{"compound": "Ge2SeTe", "system": "bromine substitutional on selenium (Br_Se) in a sheet, in-plane strain εxx = εyy = +0.75%, 11.1% Br", "method": "DFT-LDA", "remark": "doubtful", "vacuum work function [eV]": 3.58}
{"compound": "chalcopyrite CdSnAs2", "space_group": "I-42d", "system": "Rh substituting for Sn, 1 in 8", "experiment": "undoped CdSnAs2 (I-42d): band gap = 0.26 eV", "method": "HSE", "calculated widest band gap in the vicinity of the Fermi level [eV]": 0.449, "calculated electronic gap between occupied and empty levels [eV]": 0.000}